[GGA-PBEsol] GeHf2Te3 (space group P-3m1): elastic constant C33 = 87.19 GPa, elastic constant C44 = 11.03 GPa, isotropic Poisson ratio (VRH) = 0.324, polycrystalline P-wave velocity = 2.993 km s⁻¹, polycrystalline shear wave velocity = 1.527 km s⁻¹, Debye temperature ΘD from the average sound velocity = 175.8 K
[BEEF-vdW] CaPd2AgZn2 (space group P-3m1): elastic constant C33 = 61.53 GPa, elastic constant C44 = 21.20 GPa, isotropic Poisson ratio (VRH) = 0.324, polycrystalline P-wave velocity = 3.603 km s⁻¹, polycrystalline shear wave velocity = 1.839 km s⁻¹, Debye temperature ΘD from the average sound velocity = 228.9 K
[GGA-PBEsol] Cd2SnSe4 (space group I-42m): elastic constant C33 = 38.03 GPa, elastic constant C44 = 20.68 GPa, isotropic Poisson ratio (VRH) = 0.288, polycrystalline P-wave velocity = 2.786 km s⁻¹, polycrystalline shear wave velocity = 1.520 km s⁻¹, Debye temperature ΘD from the average sound velocity = 164.9 K
[GGA-PBEsol] Zr2WSi2 (space group P4/mbm): elastic constant C33 = 262.4 GPa, elastic constant C44 = 145.8 GPa, isotropic Poisson ratio (VRH) = 0.229, polycrystalline P-wave velocity = 6.409 km s⁻¹, polycrystalline shear wave velocity = 3.797 km s⁻¹, Debye temperature ΘD from the average sound velocity = 490.1 K
[HSE06 hybrid DFT] WS2O (space group P6/mmm): elastic constant C33 = 431.0 GPa, elastic constant C44 = 39.29 GPa, maximum phonon frequency at Γ (simulation cell) = 509.1 1/cm, isotropic Poisson ratio (VRH) = 0.235, polycrystalline P-wave velocity = 6.509 km s⁻¹, polycrystalline shear wave velocity = 3.830 km s⁻¹
[HSE06 hybrid DFT] ScPd2In2 (space group P-3m1): elastic constant C33 = 217.9 GPa, elastic constant C44 = 33.73 GPa, isotropic Poisson ratio (VRH) = 0.326, polycrystalline P-wave velocity = 4.425 km s⁻¹, polycrystalline shear wave velocity = 2.246 km s⁻¹, Debye temperature ΘD from the average sound velocity = 276.2 K
[GGA-PBEsol] Rh3Si (space group I4/mcm): elastic constant C33 = 435.7 GPa, elastic constant C44 = 91.11 GPa, isotropic Poisson ratio (VRH) = 0.331, polycrystalline P-wave velocity = 6.164 km s⁻¹, polycrystalline shear wave velocity = 3.099 km s⁻¹, Debye temperature ΘD from the average sound velocity = 438.3 K
[GGA-PBEsol] MgPt2Al (space group P4/mmm): elastic constant C33 = 226.9 GPa, elastic constant C44 = 92.17 GPa, isotropic Poisson ratio (VRH) = 0.309, polycrystalline P-wave velocity = 4.695 km s⁻¹, polycrystalline shear wave velocity = 2.466 km s⁻¹, Debye temperature ΘD from the average sound velocity = 335.6 K
[GGA-PBEsol] Ca2IrZnC (space group P4/mmm): elastic constant C33 = 420.0 GPa, elastic constant C44 = 30.12 GPa, isotropic Poisson ratio (VRH) = 0.261, polycrystalline P-wave velocity = 4.900 km s⁻¹, polycrystalline shear wave velocity = 2.785 km s⁻¹, Debye temperature ΘD from the average sound velocity = 343.5 K
[GGA-PBEsol] YRuSi (space group P4/nmm): elastic constant C33 = 152.7 GPa, elastic constant C44 = 47.61 GPa, isotropic Poisson ratio (VRH) = 0.266, polycrystalline P-wave velocity = 5.527 km s⁻¹, polycrystalline shear wave velocity = 3.119 km s⁻¹, Debye temperature ΘD from the average sound velocity = 388.9 K
[GGA-PBEsol] MgSiO3 (space group R32): elastic constant C33 = 452.8 GPa, elastic constant C44 = 127.1 GPa, isotropic Poisson ratio (VRH) = 0.250, polycrystalline P-wave velocity = 9.992 km s⁻¹, polycrystalline shear wave velocity = 5.766 km s⁻¹, Debye temperature ΘD from the average sound velocity = 926.0 K [lab value: MgSiO3 (Pbca): Debye temperature 732 K (single crystal, from elastic constants, mean sound speed from measured single-crystal elastic constants); MgSiO3 (enstatite, Pbca): Poisson's ratio 0.22; MgSiO3 (perovskite, Pnma): longitudinal speed of sound 11.1 km/s (298 K), transverse speed of sound 6.69 km/s (298 K, isotropic average)]
[HSE06 hybrid DFT] Co2ZrGe2 (space group I4/mmm): elastic constant C33 = 318.4 GPa, elastic constant C44 = 103.7 GPa, isotropic Poisson ratio (VRH) = 0.263, polycrystalline P-wave velocity = 6.215 km s⁻¹, polycrystalline shear wave velocity = 3.524 km s⁻¹, Debye temperature ΘD from the average sound velocity = 481.7 K
[GGA-PBEsol] HfV2N (space group P4/nmm): elastic constant C33 = 379.9 GPa, elastic constant C44 = 30.09 GPa, isotropic Poisson ratio (VRH) = 0.355, polycrystalline P-wave velocity = 5.768 km s⁻¹, polycrystalline shear wave velocity = 2.732 km s⁻¹, Debye temperature ΘD from the average sound velocity = 394.3 K
[GGA-PBEsol] CaMgSF2 (space group P4mm): elastic constant C33 = 87.06 GPa, elastic constant C44 = 20.88 GPa, isotropic Poisson ratio (VRH) = 0.316, polycrystalline P-wave velocity = 6.411 km s⁻¹, polycrystalline shear wave velocity = 3.325 km s⁻¹, Debye temperature ΘD from the average sound velocity = 439.5 K
[GGA-PBEsol] TiTa2Si2 (space group P4/mbm): elastic constant C33 = 335.2 GPa, elastic constant C44 = 158.9 GPa, isotropic Poisson ratio (VRH) = 0.228, polycrystalline P-wave velocity = 6.155 km s⁻¹, polycrystalline shear wave velocity = 3.655 km s⁻¹, Debye temperature ΘD from the average sound velocity = 486.9 K
[GGA-PBEsol] HfZr4VN6 (space group P3m1) (remark: not the ground state; doubtful): elastic constant C33 = 443.1 GPa, elastic constant C44 = 203.4 GPa, isotropic Poisson ratio (VRH) = 0.257, polycrystalline P-wave velocity = 7.636 km s⁻¹, polycrystalline shear wave velocity = 4.367 km s⁻¹, Debye temperature ΘD from the average sound velocity = 646.3 K
[GGA-PBEsol] Ta2Zr2CN (space group P3m1): elastic constant C33 = 365.7 GPa, elastic constant C44 = 41.87 GPa, isotropically averaged Drude plasma energy = 2.846 eV, basal-plane Drude plasma energy ħω_p = 2.998 eV, ħω_p,c = 2.516 eV, orientationally averaged ρλ figure of merit = 17.12 10⁻¹⁶ Ω m²
[GGA-PBEsol] CaScCu2Si2 (space group P-3m1): elastic constant C33 = 104.1 GPa, elastic constant C44 = 45.70 GPa, isotropic Poisson ratio (VRH) = 0.226, polycrystalline P-wave velocity = 6.079 km s⁻¹, polycrystalline shear wave velocity = 3.617 km s⁻¹, Debye temperature ΘD from the average sound velocity = 462.7 K
[GGA-PBEsol] Ca2YCu3 (space group P4/mmm): elastic constant C33 = 83.55 GPa, elastic constant C44 = 24.76 GPa, isotropically averaged Drude plasma energy = 4.785 eV, basal-plane Drude plasma energy ħω_p = 5.270 eV, ħω_p,c = 3.625 eV, orientationally averaged ρλ figure of merit = 11.36 10⁻¹⁶ Ω m²
[GGA-PBEsol] IrInO4 (space group I4_1md): elastic constant C33 = 395.7 GPa, elastic constant C44 = 77.25 GPa, isotropic Poisson ratio (VRH) = 0.372, polycrystalline P-wave velocity = 5.712 km s⁻¹, polycrystalline shear wave velocity = 2.576 km s⁻¹, Debye temperature ΘD from the average sound velocity = 381.3 K
[GGA-PBEsol] Ba2Zn2SiAl (space group P-6m2): elastic constant C33 = 67.83 GPa, elastic constant C44 = 22.05 GPa, isotropically averaged Drude plasma energy = 3.381 eV, basal-plane Drude plasma energy ħω_p = 4.109 eV, ħω_p,c = 0.720 eV, orientationally averaged ρλ figure of merit = 24.27 10⁻¹⁶ Ω m²
[GGA-PBEsol] Zr2TaNbGe2 (space group P-4m2): elastic constant C33 = 328.6 GPa, elastic constant C44 = 87.13 GPa, isotropically averaged Drude plasma energy = 3.845 eV, basal-plane Drude plasma energy ħω_p = 4.335 eV, ħω_p,c = 2.601 eV, orientationally averaged ρλ figure of merit = 18.54 10⁻¹⁶ Ω m²
[GGA-PBEsol] Ca4AgZn (space group P4/mmm): elastic constant C33 = 43.59 GPa, elastic constant C44 = 16.93 GPa, isotropically averaged Drude plasma energy = 4.194 eV, basal-plane Drude plasma energy ħω_p = 4.120 eV, ħω_p,c = 4.340 eV, orientationally averaged ρλ figure of merit = 14.63 10⁻¹⁶ Ω m²
[GGA-PBEsol] ScNiMg (space group P-62m): elastic constant C33 = 95.98 GPa, elastic constant C44 = 33.05 GPa, isotropic Poisson ratio (VRH) = 0.410, polycrystalline P-wave velocity = 5.040 km s⁻¹, polycrystalline shear wave velocity = 1.970 km s⁻¹, Debye temperature ΘD from the average sound velocity = 257.8 K
[HSE06 hybrid DFT] LaSbO4 (space group I41/a): elastic constant C33 = 168.1 GPa, elastic constant C44 = 39.48 GPa, isotropic Poisson ratio (VRH) = 0.338, polycrystalline P-wave velocity = 5.347 km s⁻¹, polycrystalline shear wave velocity = 2.645 km s⁻¹, Debye temperature ΘD from the average sound velocity = 364.1 K
[GGA-PBEsol] Hf2Nb2N3 (space group I4/mmm): elastic constant C33 = 476.7 GPa, elastic constant C44 = 115.3 GPa, isotropic Poisson ratio (VRH) = 0.267, polycrystalline P-wave velocity = 6.385 km s⁻¹, polycrystalline shear wave velocity = 3.602 km s⁻¹, Debye temperature ΘD from the average sound velocity = 516.5 K
[r2SCAN meta-GGA] Zr2PdCu2 (space group I4/mmm): elastic constant C33 = 178.6 GPa, elastic constant C44 = 50.17 GPa, isotropic Poisson ratio (VRH) = 0.435
[GGA-PBEsol] RbSr2O6I (space group R-3): elastic constant C33 = 94.67 GPa, elastic constant C44 = 23.40 GPa, isotropic Poisson ratio (VRH) = 0.295, polycrystalline P-wave velocity = 4.290 km s⁻¹, polycrystalline shear wave velocity = 2.312 km s⁻¹, Debye temperature ΘD from the average sound velocity = 302.4 K
[rVV10] GeTiS2Se2 (space group P3m1): elastic constant C33 = 37.40 GPa, elastic constant C44 = 7.08 GPa, isotropic Poisson ratio (VRH) = 0.301
[GGA-PBEsol] MgTiGa6 (space group P4/mmm): elastic constant C33 = 143.7 GPa, elastic constant C44 = 34.00 GPa, isotropic Poisson ratio (VRH) = 0.307, polycrystalline P-wave velocity = 4.489 km s⁻¹, polycrystalline shear wave velocity = 2.370 km s⁻¹, Debye temperature ΘD from the average sound velocity = 311.9 K
[rVV10] VReS3Te (space group P3m1): elastic constant C33 = 70.76 GPa, elastic constant C44 = 14.39 GPa, isotropic Poisson ratio (VRH) = 0.274
[HSE06 hybrid DFT] CaZrB4 (space group P6/mmm): elastic constant C33 = 347.6 GPa, elastic constant C44 = 141.4 GPa, isotropic Poisson ratio (VRH) = 0.138, polycrystalline P-wave velocity = 9.570 km s⁻¹, polycrystalline shear wave velocity = 6.201 km s⁻¹, Debye temperature ΘD from the average sound velocity = 907.1 K